DFT results

In2 Mg1 Te4 (I-4, tetragonal) / r2SCAN (remark: without LO-TO splitting) / highest zone-center phonon: 254 cm⁻¹
Hg2Si2O5 (C2) / HSE06 (remark: without LO-TO splitting) / highest zone-center phonon: 1103 cm⁻¹
K2Lu2SnO6 (Cmcm) / r2SCAN (remark: without LO-TO splitting) / highest zone-center phonon: 535 cm⁻¹
Ba1 O6 Ta2 (P4/mmm, tetragonal) / r2SCAN (remark: without LO-TO splitting) / highest zone-center phonon: 888 cm⁻¹
Ge2 O6 Zr1 (C2, monoclinic) / r2SCAN (remark: without LO-TO splitting) / highest zone-center phonon: 960 cm⁻¹
Mo1 Se2 (P6<sub>3</sub>/mmc, hexagonal) / HSE06+D3 (remark: without LO-TO splitting) / highest zone-center phonon: 378 cm⁻¹; vs expt.: Mo1 Se2 (monolayer, P63/mmc): highest zone-centre phonon = 355.1 cm⁻¹ (monolayer, 4 K, near-resonant Raman)
Ag1 Cl2 Na1 (P4/mmm, tetragonal) / r2SCAN (remark: without LO-TO splitting) / highest zone-center phonon: 203 cm⁻¹
Br1 In1 (Cmcm, orthorhombic) / r2SCAN+rVV10 (remark: without LO-TO splitting) / highest zone-center phonon: 102 cm⁻¹
Ga1 In1 Se3 (Cc, monoclinic) / r2SCAN (remark: without LO-TO splitting) / highest zone-center phonon: 278 cm⁻¹
Tl2SnSb2Se6 (P-3) / r2SCAN+rVV10 (remark: without LO-TO splitting) / highest zone-center phonon: 234 cm⁻¹
O13 P2 Si4 (P-1, triclinic) / r2SCAN (remark: without LO-TO splitting) / highest zone-center phonon: 1240 cm⁻¹
BaCdSnAs2 (Cmc21) / r2SCAN+rVV10 (remark: without LO-TO splitting) / highest zone-center phonon: 192 cm⁻¹